Relaxed structures from a DFT study of Cu on Ti's site in BaTiO3 (R3m)

They can include metastable forms and reference structures, such as a clean host or a free molecule. Learned potentials proposed many of the starting structures, and made any amorphous part.

A periodic cell (Ba12CuO36Ti11, charge +1), relaxed in r2SCAN with forces of up to 0.16 eV/Å left:
60
Lattice="-5.6797 6.5584 -4.6628 2.8399 8.198 4.6628 5.6797 6.5584 -4.6628" pbc="T T T"
Ba 0.003 13.12 -9.246
Ba 0.002 9.883 -6.97
O -2.834 9.845 -6.908
O 2.84 9.815 -6.896
O -1.353 12.337 -6.905
O 1.368 12.311 -6.884
O 0.018 14.697 -6.871
O 1.427 17.226 -6.908
Cu 0.002 13.118 -5.776
Ba -2.805 11.497 -4.661
Ba 2.811 11.503 -4.666
Ba 0.004 16.359 -4.657
O -2.834 6.542 -4.566
O 2.843 6.552 -4.584
O -1.395 9.031 -4.571
O 1.402 9.026 -4.589
O 4.28 9.029 -4.586
O -0.011 11.468 -4.562
O 1.438 13.932 -4.566
O -1.427 13.964 -4.588
O 4.244 13.955 -4.58
O 2.839 16.374 -4.568
O 1.402 18.873 -4.576
Ti -0.01 9.791 -3.555
Ti 5.688 9.882 -3.592
Ti 2.872 14.781 -3.543
Ba -2.881 8.184 -2.301
O 0.005 8.201 -2.26
Ba 2.893 8.166 -2.3
O 1.448 10.659 -2.25
O 4.245 10.659 -2.258
Ba 0 13.119 -2.339
Ba 5.676 13.118 -2.316
O 4.274 15.572 -2.257
O -1.393 5.757 -2.244
O 1.4 5.766 -2.248
O -1.449 10.684 -2.241
O -2.841 13.11 -2.249
O 2.84 13.078 -2.232
O -1.388 15.598 -2.237
O 1.396 15.597 -2.243
Ti -0.003 6.569 -1.257
Ti 2.835 11.424 -1.266
Ti -2.838 11.476 -1.232
Ti -0.005 16.382 -1.229
Ti 5.677 16.398 -1.189
Ba -0.007 9.843 0.01
Ba 2.841 14.747 -0.01
O 1.398 2.488 0.088
O 0 4.895 0.087
O 1.449 7.398 0.089
O 2.849 9.836 0.083
O -1.404 12.314 0.091
O 1.378 12.311 0.096
O 4.307 12.322 0.086
Ti 2.795 8.196 1.143
Ti 0.022 13.101 1.079
Ti 5.654 13.067 1.095
Ba 2.843 11.468 2.335
O 1.413 9.039 2.385

A periodic cell (Ba12CuO36Ti11, charge +1), relaxed in r2SCAN with forces of up to 0.22 eV/Å left:
60
Lattice="-5.6797 6.5584 -4.6628 2.8399 8.198 4.6628 5.6797 6.5584 -4.6628" pbc="T T T"
Ba 0.023 13.113 -9.271
Ba 0.014 9.899 -6.954
O -1.344 12.361 -6.966
O 0.053 14.81 -6.964
O -2.804 9.837 -6.916
O 2.871 9.789 -6.898
O 1.436 12.312 -6.943
O 1.482 17.247 -6.914
Ti 2.763 8.273 -5.785
Cu 0.018 13.121 -5.801
Ba 2.815 11.509 -4.659
O 0.011 11.571 -4.679
O -1.357 13.961 -4.674
Ba 0.013 16.368 -4.658
O -2.803 6.549 -4.577
Ba 0.01 6.542 -4.644
O 2.879 6.528 -4.571
O -1.355 9.047 -4.586
O 1.466 9.019 -4.622
O 4.3 9.027 -4.603
O -4.257 9.059 -4.594
Ba -2.776 11.497 -4.648
O 1.477 13.968 -4.588
O 4.276 13.958 -4.582
O 2.882 16.384 -4.578
O 1.453 18.851 -4.603
Ti 5.705 9.751 -3.519
Ti 2.886 14.787 -3.545
Ti -0.057 9.731 -3.391
Ba 0.012 13.131 -2.354
O 1.432 5.747 -2.259
Ba -2.847 8.171 -2.29
O 0.036 8.245 -2.307
Ba 2.886 8.169 -2.271
O -1.369 10.665 -2.294
O 1.462 10.679 -2.284
O 4.255 10.683 -2.264
O -2.792 13.092 -2.262
Ba 5.684 13.119 -2.298
O -1.36 15.59 -2.258
O 1.428 15.604 -2.25
O -1.362 5.759 -2.241
O 2.854 13.089 -2.233
O 4.297 15.564 -2.247
Ti 2.85 11.452 -1.267
Ti -2.867 11.508 -1.187
Ti 0.028 16.389 -1.242
Ti 0.011 6.428 -1.132
Ba 0.009 9.846 0.031
O 0.022 4.946 0.055
O 1.471 7.384 0.069
O 2.875 9.821 0.069
O -1.371 12.307 0.074
O 1.402 12.303 0.098
O 4.329 12.315 0.091
Ti 0.011 13.127 1.088
Ti 5.652 13.088 1.126
Ti 2.76 8.233 1.192
O 1.491 8.987 2.346
Ba 2.852 11.459 2.341

A periodic cell (Ba12CuO36Ti11, charge +1, atomic moments summing to 1.9 μB), relaxed in r2SCAN with forces of up to 0.22 eV/Å left:
60
Lattice="-5.6797 6.5584 -4.6628 2.8399 8.198 4.6628 5.6797 6.5584 -4.6628" pbc="T T T"
Ba -0.014 13.125 -9.25
O 1.523 12.246 -7.012
O 0.127 14.828 -6.986
O 2.855 9.768 -6.896
O -2.826 9.864 -6.922
Ba -0.019 9.888 -6.949
O 1.466 17.282 -6.868
Ti 2.724 8.261 -5.799
Cu 0.333 13.128 -5.793
Ba -0.003 16.363 -4.677
O -2.819 6.541 -4.624
Ba -0.041 6.571 -4.65
O -1.388 9.044 -4.581
O 1.431 8.993 -4.61
O 4.278 9.018 -4.587
O 0.134 11.413 -4.552
Ba 2.882 11.49 -4.645
O 4.255 13.984 -4.568
O 2.87 16.423 -4.567
O 2.855 6.513 -4.523
O 1.496 14.002 -4.537
O 1.413 18.923 -4.497
Ti 2.883 14.798 -3.551
Ti -0.052 9.849 -3.528
Ti 5.645 9.754 -3.508
Ba -0.038 3.279 -2.299
O 1.418 5.736 -2.262
O -1.363 5.758 -2.255
Ba -2.806 8.198 -2.333
O 0.014 8.2 -2.26
Ba 2.774 8.261 -2.326
O -1.429 10.681 -2.263
O 4.244 10.663 -2.26
O -2.787 13.13 -2.275
Ba 0.011 13.116 -2.345
Ba 5.651 13.091 -2.32
O -1.377 15.544 -2.316
O 1.406 15.632 -2.25
O 1.437 10.663 -2.239
O 2.848 13.089 -2.236
O 4.277 15.587 -2.229
O 4.222 6.127 -1.703
Ti -0.025 16.384 -1.256
Ti 0.004 6.513 -1.209
Ti -2.83 11.489 -1.201
Ti 2.782 11.488 -1.243
O 4.231 6.998 -0.48
O 1.401 2.467 0.027
Ba -0.012 9.859 0.009
Ba 2.757 4.844 0.081
O 0.003 4.932 0.063
O 1.448 7.382 0.102
O 2.884 9.742 0.102
O -1.379 12.311 0.056
O 1.431 12.284 0.06
O 4.261 12.277 0.058
Ti -0.036 13.147 1.093
Ti 5.525 13.055 1.066
Ti 2.619 8.269 1.27
O 1.418 8.993 2.412

A periodic cell (Ba12CuO36Ti11, charge +1, atomic moments summing to 1.9 μB), relaxed in r2SCAN with forces of up to 0.16 eV/Å left:
60
Lattice="-5.6797 6.5584 -4.6628 2.8399 8.198 4.6628 5.6797 6.5584 -4.6628" pbc="T T T"
O -0.716 12.276 -6.993
O 0.777 12.282 -6.982
O -2.802 9.882 -6.903
O 2.814 9.853 -6.904
O 1.459 17.27 -6.923
Cu 0.003 13.298 -5.531
Ba 2.822 11.481 -4.652
Ba 0.001 6.577 -4.643
O -1.405 9.033 -4.564
O 1.411 9.024 -4.58
O 4.274 9.043 -4.596
Ba -2.822 11.481 -4.627
O 4.249 13.952 -4.577
Ba 0.015 16.401 -4.639
O 2.843 16.37 -4.551
O -2.867 6.517 -4.518
O 2.875 6.517 -4.528
O 0.001 11.471 -4.46
O 1.487 13.975 -4.528
Ti -0.013 9.811 -3.533
Ti 5.686 9.774 -3.509
Ti 2.879 14.749 -3.542
Ba 0.004 3.275 -2.289
Ba -2.854 8.198 -2.306
O 0.002 8.173 -2.257
Ba 2.858 8.179 -2.319
O 4.227 10.704 -2.285
Ba -0.013 13.136 -2.301
Ba 5.692 13.119 -2.349
Ba 2.846 17.929 -2.308
O -1.46 5.744 -2.241
O 1.459 5.752 -2.246
O 5.679 8.35 -2.239
O 1.453 10.636 -2.238
O -1.455 10.655 -2.22
O -2.834 13.111 -2.234
O 2.836 13.094 -2.232
O -1.381 15.641 -2.242
O 1.387 15.594 -2.203
O 4.294 15.569 -2.221
Ti 2.839 11.439 -1.287
Ti -0.007 6.498 -1.206
Ti -2.841 11.482 -1.229
Ti -0.002 16.412 -1.219
Ti 5.677 16.412 -1.207
O 0.004 4.949 0.047
Ba -0.016 9.804 -0.007
O 1.409 2.498 0.08
O 1.435 7.406 0.08
O 4.188 7.428 0.121
O 2.838 9.843 0.085
O -1.384 12.302 0.094
O 1.415 12.298 0.061
O 4.256 12.289 0.061
O 7.063 12.3 0.09
Ti 0.081 13.027 1.016
Ti 5.587 13.024 1.011
Ti 2.797 8.23 1.092
O 1.39 9.062 2.401
Ba 2.846 8.229 4.583

A periodic cell (Ba12CuO36Ti11, charge +1, atomic moments summing to 1.9 μB), relaxed in r2SCAN with forces of up to 0.26 eV/Å left:
60
Lattice="-5.6797 6.5584 -4.6628 2.8399 8.198 4.6628 5.6797 6.5584 -4.6628" pbc="T T T"
Ba -0.003 13.12 -9.302
Ba -0.039 9.884 -6.972
O 1.51 12.246 -6.994
O -2.838 9.803 -6.928
O 2.862 9.804 -6.9
O 1.471 17.249 -6.925
Cu 0.126 13.188 -6.055
Ti 2.696 8.293 -5.786
Ba -0.001 16.394 -4.654
Ba -0.01 6.539 -4.639
O -2.792 6.55 -4.576
O 2.802 6.556 -4.602
O 4.257 9.039 -4.598
O -1.34 9.105 -4.569
O 1.412 9.109 -4.608
Ba 2.81 11.529 -4.624
O -0.362 12.039 -4.574
O -1.112 13.346 -4.574
O 1.532 14.02 -4.635
O 4.291 13.988 -4.574
O 2.874 16.426 -4.569
O 1.406 18.845 -4.633
Ti 2.85 14.8 -3.584
Ti 5.624 9.759 -3.523
Ti -0.061 9.689 -3.288
O 4.261 5.739 -2.428
O 1.399 5.757 -2.251
Ba -2.856 8.196 -2.327
O 0.018 8.212 -2.261
Ba 2.862 8.166 -2.256
O 5.675 8.292 -2.336
O -1.396 10.651 -2.258
O 1.416 10.669 -2.304
O 4.239 10.672 -2.281
Ba 5.633 13.111 -2.285
O -1.371 15.541 -2.274
O 1.418 15.611 -2.253
O -1.372 5.764 -2.237
O -2.801 13.102 -2.248
Ba 0.055 13.141 -2.193
O 2.847 13.087 -2.244
O 4.276 15.622 -2.235
Ti -2.886 11.494 -1.21
Ti 2.86 11.528 -1.195
Ti -0.014 16.39 -1.247
Ti -0.018 6.428 -1.134
O 1.383 2.466 0.041
Ba 2.742 4.838 0.011
O -0.038 4.943 0.045
O 1.501 7.35 0.103
O 2.935 9.668 0.08
Ba -0.004 9.869 0.066
O -1.368 12.313 0.072
O 1.46 12.252 0.071
O 4.275 12.28 0.06
Ti -0.049 13.138 1.138
Ti 5.71 13.164 1.125
Ti 2.657 8.242 1.3
Ba 2.841 11.474 2.326
O 1.433 9.002 2.389

A periodic cell (Ba12CuO36Ti11, charge +1, atomic moments summing to 1.9 μB), relaxed in r2SCAN with forces of up to 0.17 eV/Å left:
60
Lattice="-5.6797 6.5584 -4.6628 2.8399 8.198 4.6628 5.6797 6.5584 -4.6628" pbc="T T T"
O -1.277 11.679 -7.823
Ba 0.085 9.786 -6.892
O 2.839 9.784 -6.871
O 1.445 12.307 -6.914
O -0.031 14.729 -6.938
O 1.446 17.284 -6.803
Cu 0.194 13.214 -5.703
Ba -5.604 6.648 -4.687
Ba 2.832 11.501 -4.651
O -2.84 6.54 -4.568
Ba -0.099 6.603 -4.647
O 2.705 6.56 -4.59
O -1.409 9.045 -4.562
O 1.39 9.038 -4.552
O 4.273 9.025 -4.558
O -4.256 9.053 -4.562
Ba -2.84 11.482 -4.629
O -0.022 11.458 -4.591
O 4.294 13.936 -4.585
O 2.879 16.395 -4.551
O 1.487 13.996 -4.521
O 1.4 18.984 -4.375
Ti 0.02 9.853 -3.568
Ti 2.508 4.996 -3.541
Ti 5.65 9.835 -3.523
Ti 2.846 14.855 -3.473
Ba -0.06 3.271 -2.294
Ba -2.874 8.207 -2.305
Ba 2.85 8.22 -2.299
O 1.422 10.659 -2.258
Ba 0.02 13.149 -2.318
Ba 5.689 13.12 -2.304
O -1.375 15.591 -2.26
O 1.439 15.608 -2.263
O 4.27 15.558 -2.265
O 2.76 3.254 -2.232
O -1.365 5.754 -2.226
O 1.472 5.755 -2.224
O 0.005 8.171 -2.223
O -1.428 10.681 -2.239
O 4.224 10.669 -2.248
O -2.818 13.095 -2.223
O 2.837 13.092 -2.235
Ti -2.725 11.475 -1.236
Ti 2.813 11.494 -1.249
Ti 5.697 16.374 -1.202
Ti -0.045 16.467 -1.225
Ti -0.106 6.638 -1.139
O 4.226 7.376 0.047
Ba 5.669 9.842 0.025
Ba 0.029 9.862 0.03
O 4.185 12.267 0.047
O 0.011 4.879 0.125
O 1.447 7.383 0.107
O 2.827 9.802 0.096
O -1.423 12.314 0.103
O 1.364 12.321 0.1
Ti 2.858 8.184 1.083
Ti -0.037 13.153 1.119
O 1.387 9.024 2.444

A periodic cell (Ba12CuO36Ti11, charge +1, atomic moments summing to 1.9 μB), relaxed in r2SCAN with forces of up to 0.16 eV/Å left:
60
Lattice="-5.6797 6.5584 -4.6628 2.8399 8.198 4.6628 5.6797 6.5584 -4.6628" pbc="T T T"
Ba 0.001 13.131 -9.279
O 1.422 12.287 -6.97
O -2.841 9.797 -6.921
O 2.839 9.78 -6.892
Ba 0.001 9.952 -6.917
O 0.032 14.794 -6.933
O 1.417 17.217 -6.937
Cu -0.122 13.036 -5.916
Ti 2.943 8.221 -5.827
Ti -2.973 8.268 -5.838
O 2.383 13.857 -4.695
O -2.82 6.533 -4.59
O 2.803 6.525 -4.599
Ba -0.019 6.569 -4.597
O -4.241 9.022 -4.643
O 4.271 8.985 -4.595
O -1.376 9.059 -4.598
Ba 2.835 11.36 -4.63
Ba -2.83 11.489 -4.637
O 0.034 11.514 -4.565
O 3.895 13.918 -4.587
O -1.42 13.956 -4.583
O 1.39 9.02 -4.547
O 2.83 16.486 -4.492
Ti -2.903 4.976 -3.524
Ti 0.009 9.796 -3.532
Ti 5.645 9.853 -3.397
Ti 2.854 15.081 -3.268
Ba -2.838 8.238 -2.397
Ba -0.016 3.271 -2.324
O -1.408 5.742 -2.255
O 1.377 5.742 -2.265
O 4.173 5.703 -2.341
Ba 2.845 8.193 -2.285
O 4.276 10.645 -2.294
Ba -0.015 13.117 -2.318
Ba 5.655 13.114 -2.306
O -1.411 15.577 -2.251
O 1.381 15.554 -2.29
O -0.023 8.19 -2.229
O -1.464 10.686 -2.229
O 1.434 10.672 -2.239
O -2.851 13.094 -2.247
O 4.287 15.6 -2.23
O 2.836 13.106 -2.147
Ti 0.046 6.451 -1.266
Ti -2.822 11.512 -1.213
Ti 2.76 11.553 -1.171
Ba 0.004 9.87 0.007
Ba 5.64 9.853 0.017
O 7.056 12.313 0.04
O -0.015 4.929 0.058
O 1.358 7.392 0.103
O 2.829 9.781 0.099
O -1.401 12.329 0.056
O 1.402 12.273 0.083
O 4.272 12.26 0.089
Ti 2.817 8.19 1.097
Ti 5.7 13.106 1.069
O 1.403 9.014 2.418

A periodic cell (Ba12CuO36Ti11, charge +1, atomic moments summing to 1.9 μB), relaxed in r2SCAN with forces of up to 0.26 eV/Å left:
60
Lattice="-5.6797 6.5584 -4.6628 2.8399 8.198 4.6628 5.6797 6.5584 -4.6628" pbc="T T T"
O 2.859 9.816 -6.903
Ba 0.004 9.884 -6.934
O 1.373 12.291 -6.946
O 1.447 17.209 -6.874
Cu 0.157 13.185 -5.67
Ba 2.827 11.487 -4.669
Ba -0.012 16.353 -4.672
O -2.809 6.526 -4.561
Ba -5.646 6.569 -4.641
Ba -0.014 6.586 -4.624
O -4.249 9.018 -4.607
O -1.387 9.031 -4.573
O 1.405 9.031 -4.589
O 4.289 9.027 -4.606
O -0.028 11.461 -4.615
O -1.423 13.969 -4.562
O 2.861 16.383 -4.554
O 1.469 18.86 -4.565
Ba -2.843 11.424 -4.513
O 1.501 13.98 -4.546
Ti 0.011 9.792 -3.535
Ti 5.646 9.781 -3.507
Ti 2.793 14.875 -3.43
Ba 5.697 13.108 -2.372
Ba 0.014 3.288 -2.315
O -1.261 5.748 -2.257
O 1.788 5.705 -2.26
Ba -2.855 8.174 -2.303
O 0.052 8.193 -2.259
O 5.654 8.202 -2.321
Ba 2.837 8.299 -2.326
O 1.432 10.7 -2.279
O 4.25 10.681 -2.295
Ba -0.01 13.115 -2.314
O 2.869 13.104 -2.252
O 1.463 15.551 -2.256
O 4.27 15.598 -2.287
O 0.019 17.907 -2.306
O 3.312 5.785 -2.161
O -1.43 10.656 -2.227
O -2.837 13.073 -2.227
O -1.399 15.556 -2.221
Ti 2.815 11.512 -1.261
Ti -2.817 11.458 -1.222
Ti -0.06 16.44 -1.208
Ti 5.713 16.405 -1.25
Ti -0.109 6.63 -1.042
O -1.371 7.375 0.04
Ba 0.014 9.877 0.009
O 4.227 12.259 0.023
O 5.688 14.682 -0.04
O 0.044 4.92 0.055
O 1.457 7.385 0.072
O 2.849 9.809 0.074
O -1.384 12.317 0.104
O 1.409 12.311 0.07
Ti 5.659 13.041 0.867
Ti 2.872 8.201 1.08
Ti -0.005 13.124 1.091
O 1.408 9.052 2.397

A periodic cell (Ba26CuO78Ti25, charge +1), relaxed in r2SCAN:
130
Lattice="-2.8399 11.4772 -4.6628 -8.5196 -1.6396 -9.3255 -5.6797 6.5584 9.3255" pbc="T T T"
Ba -11.353 9.839 -13.89
O -9.909 4.121 -11.543
O -10.008 9.062 -11.503
Cu -11.355 9.84 -10.41
Ba -8.539 8.218 -9.31
O -8.52 3.246 -9.216
O -9.958 5.754 -9.211
O -11.358 8.185 -9.203
O -12.782 10.666 -9.21
O -9.927 10.661 -9.204
O -7.123 10.668 -9.212
O -14.19 13.1 -9.219
Ti -8.513 1.68 -8.233
Ti -11.362 6.525 -8.205
Ti -8.479 11.494 -8.2
Ba -8.509 4.92 -6.967
Ba -11.357 9.837 -6.979
Ba -5.668 9.834 -6.978
O -9.952 2.467 -6.886
O -7.09 2.463 -6.885
O -11.351 4.904 -6.9
O -5.682 4.884 -6.88
O -12.795 7.392 -6.88
O -9.914 7.39 -6.884
O -7.12 7.391 -6.877
O -8.52 9.809 -6.88
O -12.746 12.315 -6.884
O -9.956 12.31 -6.884
O -8.516 -0.072 -6.837
Ti -11.361 3.263 -5.888
Ti -5.667 3.277 -5.894
Ti -8.529 8.183 -5.905
Ti -11.334 13.114 -5.908
Ba -8.513 1.613 -4.647
O -9.911 4.119 -4.557
O -4.229 4.117 -4.552
O -8.512 6.54 -4.551
Ba -11.357 6.56 -4.637
Ba -5.669 6.552 -4.645
O -7.059 9.037 -4.551
O -4.273 9.03 -4.55
Ba -14.191 11.471 -4.647
Ba -8.515 11.479 -4.639
O -12.801 13.957 -4.555
O -9.915 13.952 -4.553
O -5.679 1.611 -4.549
O -7.121 4.113 -4.549
O -12.748 9.035 -4.547
O -9.953 9.032 -4.546
O -5.682 11.448 -4.546
O -11.354 11.458 -4.547
O -15.582 13.949 -4.547
Ti -8.514 4.913 -3.571
Ti -2.831 4.935 -3.567
Ti -11.354 9.834 -3.569
Ti -5.709 9.817 -3.566
Ti -14.152 14.744 -3.578
Ba -11.353 3.292 -2.316
Ba -5.67 3.288 -2.32
Ba -14.193 8.195 -2.316
Ba -8.52 8.196 -2.305
Ba -2.837 8.25 -2.295
Ba -11.343 13.119 -2.307
Ba -5.638 13.09 -2.29
O -4.25 0.819 -2.236
O -2.838 3.242 -2.214
O -8.511 3.258 -2.217
O -12.755 5.753 -2.214
O -9.963 5.758 -2.217
O -7.065 5.767 -2.219
O -4.278 5.761 -2.219
O -11.36 8.179 -2.213
O -5.668 8.195 -2.224
O -12.803 10.688 -2.215
O -9.899 10.673 -2.215
O -7.098 10.665 -2.221
O -4.187 10.701 -2.178
O -14.198 13.114 -2.225
O -8.511 13.089 -2.216
O -12.771 15.585 -2.223
Ti -2.814 1.641 -1.219
Ti -11.361 6.557 -1.228
Ti -5.671 6.558 -1.232
Ti -14.199 11.5 -1.246
Ti -8.514 11.478 -1.227
Ba -8.511 4.933 0.016
Ba -2.846 4.916 0.009
Ba -11.347 9.838 0.019
Ba -5.654 9.853 0.019
Ba -8.52 14.757 0.012
O -4.285 2.468 0.111
O -1.399 2.475 0.115
O -11.353 4.894 0.12
O -5.674 4.893 0.109
O -12.807 7.398 0.122
O -9.913 7.397 0.117
O -7.119 7.397 0.114
O -4.233 7.395 0.112
O -8.514 9.816 0.115
O -12.758 12.309 0.113
O -9.958 12.31 0.113
O -7.065 12.314 0.115
O -11.358 14.729 0.114
Ti -5.669 3.271 1.093
Ti -8.52 8.2 1.095
Ti -11.364 13.12 1.089
Ti -5.7 13.132 1.126
Ba -5.683 6.559 2.349
Ba -8.516 11.474 2.347
O -7.129 4.114 2.445
O -4.227 4.12 2.443
Ba -11.395 6.539 2.371
O -8.519 6.53 2.447
O -9.964 9.032 2.447
O -5.67 11.457 2.442
O -7.094 13.945 2.423
O -9.899 13.951 2.448
O -8.507 16.366 2.447
O -7.069 9.036 2.45
Ti -8.513 4.927 3.43
Ti -5.679 9.835 3.431
Ti -8.52 14.771 3.44
Ba -8.511 8.201 4.678
O -7.071 5.752 4.778
O -4.276 5.755 4.77
O -5.674 8.172 4.779
O -7.116 10.675 4.778
O -8.506 13.094 4.772
Ti -5.671 6.559 5.769
O -7.125 7.387 7.113

A periodic cell (Ba12CuO36Ti11, charge +1), relaxed in r2SCAN with forces of up to 0.39 eV/Å left:
60
Lattice="-5.6797 6.5584 -4.6628 2.8399 8.198 4.6628 5.6797 6.5584 -4.6628" pbc="T T T"
Ba -0.008 13.1 -9.297
Ba -0.049 9.899 -6.967
O 1.453 12.3 -6.98
O -2.881 9.768 -6.939
O 2.844 9.834 -6.883
O 1.468 17.231 -6.933
Cu 0.161 13.215 -6.068
Ti 2.695 8.296 -5.773
O -0.323 12.089 -4.656
O -1.051 13.35 -4.653
Ba -0.022 6.543 -4.632
O -2.807 6.556 -4.563
O 2.775 6.551 -4.622
O 4.263 9.026 -4.584
O -1.351 9.118 -4.563
O 1.408 9.108 -4.596
Ba 2.799 11.542 -4.619
O 4.322 13.994 -4.556
Ba 0.02 16.371 -4.635
O 2.9 16.459 -4.581
O 1.589 14.056 -4.496
Ti 2.89 14.817 -3.554
Ti 5.638 9.763 -3.543
Ti -0.041 9.673 -3.28
O 4.104 5.647 -2.437
O 1.336 5.743 -2.261
Ba 2.853 8.15 -2.256
Ba -2.846 8.189 -2.302
O 5.693 8.242 -2.33
O 4.239 10.647 -2.284
O -1.393 10.674 -2.279
O 1.38 10.663 -2.323
O -2.788 13.101 -2.275
Ba 5.658 13.111 -2.289
O -1.379 15.517 -2.273
O -1.404 5.77 -2.209
O 0.01 8.201 -2.246
Ba 0.079 13.147 -2.202
O 2.877 13.077 -2.222
O 1.433 15.634 -2.214
O 4.295 15.645 -2.212
Ti -2.876 11.478 -1.218
Ti 2.923 11.51 -1.193
Ti -0.004 16.384 -1.246
Ti -0.025 6.429 -1.131
Ba 2.755 4.839 -0.011
O 4.194 12.213 0.026
O 7.062 12.275 -0.003
O 1.375 2.466 0.054
O -0.039 4.919 0.062
O 1.514 7.336 0.104
O 2.923 9.66 0.075
Ba 0.006 9.873 0.062
O -1.383 12.331 0.082
O 1.397 12.286 0.107
Ti -0.017 13.12 1.121
Ti 5.717 13.163 1.127
Ti 2.657 8.247 1.314
Ba 2.836 11.469 2.33
O 1.426 9.013 2.39

A periodic cell (Ba26CuO78Ti25, charge +1), relaxed in r2SCAN:
130
Lattice="-2.8399 11.4772 -4.6628 -8.5196 -1.6396 -9.3255 -5.6797 6.5584 9.3255" pbc="T T T"
O -9.926 9.019 -11.633
O -9.952 4.132 -11.529
Cu -11.214 9.947 -10.719
Ba -8.563 8.232 -9.29
O -11.723 8.828 -9.309
O -12.447 10.074 -9.313
O -8.572 3.274 -9.199
O -10.043 5.861 -9.218
O -7.077 10.686 -9.218
O -14.144 13.026 -9.247
O -9.808 10.76 -9.133
Ti -8.539 1.627 -8.233
Ti -8.48 11.507 -8.21
Ti -11.383 6.348 -7.967
O -8.53 0.043 -6.972
Ba -8.526 4.903 -6.958
O -10.027 7.406 -6.952
Ba -5.71 9.851 -6.976
O -9.989 2.461 -6.865
O -7.093 2.478 -6.887
O -11.384 4.892 -6.892
O -5.708 4.893 -6.881
O -12.81 7.415 -6.9
O -7.161 7.367 -6.911
O -8.519 9.81 -6.877
Ba -11.308 9.864 -6.851
O -12.776 12.255 -6.949
O -9.976 12.342 -6.846
Ti -5.709 3.254 -5.882
Ti -8.469 8.234 -5.854
Ti -11.371 13.122 -5.88
Ti -11.364 3.094 -5.777
Ba -8.487 1.598 -4.628
O -5.657 1.672 -4.556
O -8.576 6.484 -4.571
Ba -5.731 6.539 -4.634
Ba -11.372 6.551 -4.603
O -7.202 8.939 -4.621
O -4.325 8.973 -4.635
O -5.755 11.431 -4.609
Ba -14.228 11.482 -4.582
Ba -8.544 11.485 -4.638
Ba -2.878 11.489 -4.633
O -15.633 13.937 -4.574
O -12.847 13.94 -4.565
O -9.952 4.072 -4.543
O -7.158 4.084 -4.55
O -4.245 4.14 -4.549
O -12.789 9.036 -4.546
O -10.014 9.03 -4.541
O -11.397 11.453 -4.537
O -9.954 13.951 -4.542
Ti -8.557 4.896 -3.564
Ti -14.253 14.765 -3.566
Ti -2.868 4.929 -3.549
Ti -11.393 9.825 -3.538
Ti -5.722 9.903 -3.489
O -4.447 10.538 -2.418
Ba -11.388 3.288 -2.279
Ba -5.694 3.286 -2.304
Ba -14.229 8.207 -2.311
Ba -8.563 8.171 -2.325
Ba -2.898 8.224 -2.269
O -7.2 10.636 -2.265
Ba -11.405 13.126 -2.31
Ba -5.696 13.062 -2.307
O -4.245 0.867 -2.209
O -8.563 3.234 -2.214
O -2.856 3.272 -2.225
O -9.996 5.748 -2.226
O -7.108 5.715 -2.212
O -12.786 5.751 -2.223
O -4.303 5.752 -2.209
O -5.755 8.118 -2.243
O -11.389 8.176 -2.222
O -12.852 10.684 -2.205
O -9.965 10.674 -2.209
O -14.236 13.108 -2.213
O -8.544 13.075 -2.201
O -12.769 15.598 -2.227
Ti -2.85 1.645 -1.23
Ti -11.398 6.546 -1.228
Ti -5.719 6.548 -1.232
Ti -14.239 11.494 -1.217
Ti -8.592 11.467 -1.224
Ba -8.552 4.907 0.019
Ba -2.871 4.899 0.028
Ba -11.403 9.838 0.025
Ba -5.816 9.761 0.012
Ba -8.583 14.743 0.037
O -4.304 2.47 0.144
O -1.434 2.48 0.1
O -11.38 4.9 0.082
O -5.693 4.887 0.137
O -12.827 7.413 0.079
O -9.955 7.387 0.114
O -7.168 7.37 0.116
O -4.257 7.467 0.13
O -8.56 9.805 0.111
O -12.791 12.311 0.113
O -9.978 12.301 0.11
O -7.004 12.294 0.117
O -11.399 14.725 0.113
Ti -5.711 3.272 1.116
Ti -8.58 8.171 1.103
Ti -11.407 13.108 1.109
Ti -5.885 13.141 1.373
O -8.539 6.54 2.438
Ba -5.728 6.526 2.366
Ba -11.381 6.557 2.353
O -9.98 9.026 2.438
Ba -8.593 11.45 2.373
O -5.665 11.484 2.407
O -9.93 13.934 2.435
O -7.119 13.914 2.413
O -8.541 16.354 2.448
O -7.139 4.106 2.458
O -4.246 4.088 2.482
O -7.078 9.05 2.452
Ti -8.566 4.92 3.439
Ti -5.7 9.813 3.458
Ti -8.689 14.817 3.547
Ba -8.526 8.21 4.684
O -4.289 5.722 4.793
O -7.074 5.754 4.779
O -5.679 8.178 4.751
O -7.129 10.69 4.758
O -8.538 13.114 4.785
Ti -5.695 6.543 5.765
O -7.136 7.397 7.1
